Compound & Space group & Case & Functional & Remark & Bulk modulus [GPa] & experiment \\
\hline
Mo & - & - & PBE & - & 260 & bulk modulus 262 GPa \\
Co4GeSi3 & Pm & - & PET-OMat-S (machine-learned potential) & - & 175 & - \\
C1 Ge1 In1 V1 & R3m, rhombohedral & - & PET-OMat-S (machine-learned potential) & - & 71 & - \\
K2 S6 W1 Zr1 & P4/mmm, tetragonal & - & PET-MAD-S 1.6 (machine-learned potential) & - & 79 & - \\
ordered CuBr$_{0.5}$I$_{0.5}$ & R3m, rhombohedral & - & PET-OMat-S (machine-learned potential) & - & 41 & - \\
ordered MoTiSi$_{1.5}$Ge$_{0.5}$ & Pm, monoclinic & - & PET-OMat-S (machine-learned potential) & - & 151 & - \\
O4 Si1 Zr1 & F$\bar{4}$3m, cubic & - & PBE & - & 102 & O4 Si1 Zr1 (zircon, I41/amd): bulk modulus 224.9 GPa (single crystal, 300 K, single-crystal X-ray diffraction in diamond-anvil cell) \\
ordered Mg$_{0.2}$Cd$_{0.8}$O & R3m, rhombohedral & - & SevenNet-l3i5+D3(BJ) (machine-learned potential) & - & 105 & - \\
Nb1 P1 & P6$_3$/mmc, hexagonal & - & PBEsol & - & 147 & Nb1 P1 (I41md): bulk modulus 207 GPa (synchrotron XRD in a diamond anvil cell) \\
W2Nb2C3 & I4/mmm & - & PET-OMat-S (machine-learned potential) & - & 286 & - \\
Rh & - & - & optB88-vdW & - & 260 & bulk modulus 264 GPa (fcc, ultrasound) \\
Fe2 Mn3 & I4/mmm, tetragonal & - & PET-OMat-S (machine-learned potential) & not the ground state & 183 & - \\
ordered Hg$_{0.5}$Zn$_{0.5}$S & P3m1, trigonal & - & Stillinger-Weber (force field) & - & 86 & - \\
WMoO6 & Cmm2 & - & PBEsol & doubtful: the cell is unstable against strain in DFT & 148 & - \\
ordered Cd$_{0.4}$Hg$_{0.6}$S$_{0.6}$Se$_{0.4}$ & R3m, rhombohedral & - & Stillinger-Weber (force field) & - & 59 & - \\
NaMoC3 & Pm-3m & - & PET-MAD-S 1.6 (machine-learned potential) & - & 141 & - \\
Ba2 Hf1 O4 & I4/mmm, tetragonal & P = 4 GPa & PET-OMAD-S (machine-learned potential) & - & 135 & - \\
Ti2NbN3 & Immm & - & MACE-MPA-0 (machine-learned potential) & - & 268 & - \\
Ga1 In2 Sb3 & P3m1, trigonal & - & PBEsol & - & 45 & - \\
Heusler TaRu$_2$Al & - & - & PBEsol & - & 262 & - \\
Ni & - & - & optB88-vdW & - & 199 & bulk modulus 183 GPa (polycrystal, 293 K) \\
Hf2 Nb1 O8 Ti1 & Cmm2, orthorhombic & - & PET-OMat-S (machine-learned potential) & - & 209 & - \\
Ge1 N2 Zn1 & R3m, rhombohedral & - & LDA & - & 172 & - \\
ordered InP$_{0.5}$As$_{0.5}$ & P3m1, trigonal & - & GFN1-xTB (tight binding) & - & 61 & - \\